* tetragonal molybdenum monoboride, -4.5% uniaxial strain along [001], other dimensions held: hybrid DFT (HSE06) calculated band gap 0.0 eV [measured: unstrained MoB (α, I41/amd): band gap = 0 eV (metallic, no gap)]
* AlB5N5As (P-6m2), on the lattice of AlB5N5P: r²SCAN+rVV10 calculated band gap 0.0 eV
* Os4Si3Ge3 (C222): hybrid DFT (HSE06) calculated band gap 1.4 eV
* NbW (I41/amd, no. 141): hybrid DFT (HSE06) calculated band gap 0.0 eV
* Bi3S3O2 (I4/mmm), at 2 GPa: GW (G0W0 from HSE06) calculated band gap 0.9 eV
* rock-salt SnSe (Fm-3m), +0.75% biaxial strain in the (111) plane: DFT (PBEsol) calculated band gap 0.0 eV [measured: unstrained SnSe (phase not stated): band gap = 0.9 eV (indirect, bulk)]
* ordered Pd2Ge0.5Si0.5 (P4/mmm, no. 123): hybrid DFT (HSE06) calculated band gap 0.0 eV
* SbNS2Cl6 (Immm): DFT-LDA calculated band gap 1.5 eV
* BaAuZn2Pb (I4mm, no. 107): hybrid DFT (HSE06) calculated band gap 0.0 eV
* Rb2Cu2TiS4 (P42/mcm, no. 132): hybrid DFT (HSE06) calculated band gap 2.7 eV [measured: band gap = 2.19 eV (optical absorption)]
* SrMg2Nb2O8 (R3m, no. 160): optB88-vdW+U calculated band gap 3.7 eV
* Mg2Pb5S5Se2 (Cm, no. 8), -3% uniaxial strain along [010]: GW (G0W0 from PBEsol) calculated band gap 0.6 eV
* CsUO3Br (P21/m): DFT (PBEsol) calculated band gap 1.8 eV
* CaCoRuGe2 (I-4m2), +2.4% uniaxial strain along [001]: DFT (PBEsol) calculated band gap 0.0 eV
* Zr3ReAl3Si2 (P-62m, no. 189), +1% uniaxial strain along [0001]: r²SCAN+SOC calculated band gap 0.0 eV
* hexagonal zirconium(II) oxide, at 15 GPa: DFT (PBEsol) calculated band gap 0.0 eV